Simulation summary

[LDA] LiZrIrSi (F-43m): average volume per atom = 14.3 A^3/atom
[PET-OMat-S (machine-learned potential)] barium iron niobium oxide Ba₂FeNbO₆ (P4/mmm), ordered, space group P4/mmm, 33% unlike pairs: average volume per atom = 14.0 A^3/atom
[r²SCAN] ScZr2Rh4Zn (R-3m): average volume per atom = 16.3 A^3/atom
[PET-OMat-S (machine-learned potential)] Fe-Pd-Ni compound FePd₂Ni (P2/m), at 4 GPa: average volume per atom = 12.8 A^3/atom
[SOGGA] silver copper aluminum sulfide AgCuAl₂S₄ (I4̄2m), at 20 GPa: average volume per atom = 16.3 A^3/atom
[LDA] titanium gallium hydride TiGaH₆ (R3̄m): average volume per atom = 6.1 A^3/atom
[EAM (force field)] Cu5AgNi2 (I4/mmm): average volume per atom = 12.5 A^3/atom
[SG4] Mg₆BiSbN (F4̄3m), ε_biax = +2% in the (001) plane: average volume per atom = 19.9 A^3/atom
[GGA-PBEsol] B1 InN, at 1 GPa: average volume per atom = 12.5 A^3/atom; vs measured: InN (P63mc) at ambient pressure: volume 15.39 Å³/atom (diffraction)
[PET-OMat-S (machine-learned potential)] In4Ga3N2As5 (R3m): average volume per atom = 23.2 A^3/atom
[HSE06] KGaSiS₄ (I4̄): average volume per atom = 25.2 A^3/atom
[r²SCAN] Sr₃ZrTiRuO₉ (Amm2): average volume per atom = 12.8 A^3/atom
[SevenNet-l3i5 (machine-learned potential)] manganese iron lead fluoride Mn₃FePb₂F₁₂ (C2): average volume per atom = 16.1 A^3/atom
[r²SCAN] Ca3Ga3Si2SbO14 (P321), +3% biaxial strain in the (0001) plane: average volume per atom = 12.9 A^3/atom
[rev-vdW-DF2] Se (C2/m): average volume per atom = 26.9 A^3/atom; vs measured: Se (P21/c): volume 29.25 Å³/atom (150 K, diffraction)
[r²SCAN0] Rb₂SiH₆ (Fm3̄m), ε_biax = -3% in the (111) plane: average volume per atom = 14.1 A^3/atom
[PET-OMat-S (machine-learned potential)] La₂Cr₂CSi₂ (I4/mmm): average volume per atom = 19.1 A^3/atom
[HSEsol] α-MoB: average volume per atom = 10.0 A^3/atom; vs measured: volume 10.23 Å³/atom (diffraction)
[HISS] Hf₃PAs (Cmcm): average volume per atom = 19.3 A^3/atom
[optB86b-vdW] Sc-Ir-Ag compound Sc₃Ir₂Ag₃ (P6̄2m): average volume per atom = 18.2 A^3/atom
[HSE06] lead rhenium fluoride PbReF₆ (R3̄m): average volume per atom = 14.2 A^3/atom
[GGA-PBEsol] scandium nickel boride Sc₂Ni₆B (Fm3̄m): average volume per atom = 11.6 A^3/atom
[GGA-PBEsol] B-type Sc₂O₃, at 1.5 GPa: average volume per atom = 10.8 A^3/atom; vs measured: Sc2O3 (Ia-3) at ambient pressure: volume 11.92 Å³/atom (diffraction)
[GGA-PBEsol] barium strontium lead sulfide BaSrPb₂S₄ (P2/m): average volume per atom = 27.5 A^3/atom